Computed values

formula & space group & method & calculated band gap [eV] & measured \\
\hline
Ruddlesden-Popper strontium orthotitanate & - & an optimally tuned hybrid with spin-orbit coupling & 4.06 & band gap 3.52 eV (powder, 295 K, diffuse reflectance) \\
defect chalcopyrite mercury gallium selenide & - & r2SCANh & 1.94 & band gap 1.95 eV (300 K, unpolarized, optical absorption) \\
GaGeSbO6 & No. 102 & r2SCAN+U & 2.11 & - \\
AgIn3As2Te2 & No. 115 & hybrid DFT (HSE06) & 0.42 & - \\
Hf2ZrSnN & No. 63 & DFT (r2SCAN) & 0.00 & - \\
cubic Laves phase NaPt2 & - & DFT (r2SCAN) & 0.00 & - \\
BaPd2Ga & No. 59 & DFT (r2SCAN) & 0.00 & - \\
chalcopyrite cadmium silicon arsenide & - & HSEsol & 1.54 & band gap 1.6 eV \\
In2GeSe & No. 122 & HSE06+D3 & 0.61 & - \\
YSbO4 & No. 14 & DD-RSH-CAM with spin-orbit coupling & 5.67 & - \\
marcasite LiO2 & Pnnm & hybrid DFT (HSE06) & 2.25 & - \\
KPtIn6 & No. 123 & DFT (r2SCAN) & 0.00 & - \\
Bi2Se & No. 164 & r2SCAN+D4 & 0.00 & - \\
SrMn2As2 & No. 139 & hybrid DFT (HSE06) & 1.04 & - \\
CaCu2O2 & P41212 & hybrid DFT (HSE06) & 3.09 & - \\
Fe2AlO4 spinel & No. 227 & r2SCAN+U & 0.14 & - \\